Computed values

* monoclinic FeTaTe3 [No. 11], AFM stacking of FM (010) layers: DFT-LDA density of states within about 0.2 eV of the Fermi level 0.644 states/eV per atom, largest spin moment on one atom 1.736 μB
* Y3PtAg2 [P4/mmm]: DFT (PBEsol) bulk modulus 87 GPa
* orthorhombic HfGaB4 [No. 71]: AM05 volume 9.6 Å³/atom
* PbTl2MoWO8 [R3m]: PET-OMAD-S (machine-learned potential) lowest optical phonon at the zone centre (negative if imaginary) -52.18 cm⁻¹
* cubic triiron silicide [No. 225], -3% [111] uniaxial strain: HSE06 hybrid DFT (remark: doubtful) volume 11.9 Å³/atom [observed: unstrained Fe3Si (Fm-3m): volume = 11.24 Å³/atom (diffraction)]
* cubic potassium tantalate: DFT (PBEsol) electron effective mass 0.39 m_e [observed: electron mass = 0.8 m_e (perovskite, density-of-states, Seebeck coefficient)]
* tetragonal Ga2BP2As [No. 119], lattice fixed to that of Al2BP2As: PET-OMat-S (machine-learned potential) shear modulus (Hill average) 53.77 GPa, Young's modulus (Hill average) 134.1 GPa, elastic constant C11 167.6 GPa, elastic constant C12 34.71 GPa, elastic constant C13 58.65 GPa, elastic constant C33 155.9 GPa
* rhombohedral La3Pt7Pd2 [No. 166]: PET-OMat-S (machine-learned potential) formation energy -0.95 eV/atom
* monoclinic HgZn4SeTe4 [No. 8], at p = 3 GPa: HSE06 hybrid DFT calculated smallest direct gap 1.556 eV
* tetragonal Mo10B4AsP [No. 97]: PET-OMAD-S (machine-learned potential) volume 12.4 Å³/atom
* cubic Yb3InC [No. 221]: WC (remark: doubtful: differences from other cells or methods may come from unequal k-meshes, smearings or other settings) density of states within about 0.2 eV of the Fermi level 2.809 states/eV per atom
* rhombohedral CdHg3MgTe5 [No. 160], at p = 1.5 GPa: TASK calculated smallest direct gap 0.492 eV